Computed values

Experiment gives CsCu2Cl3 (Cmcm) a volume of 26.35 Å³/atom (diffraction). We ran r2SCAN meta-GGA on orthorhombic CsCu2Cl3 in Cmcm and found that its volume per atom is 25.8 Å³ per atom.
We ran DFT (PBE) on rhombohedral RbEuS2 in R-3m and found that its total magnetic moment per atom is 1.50 μ_B/atom.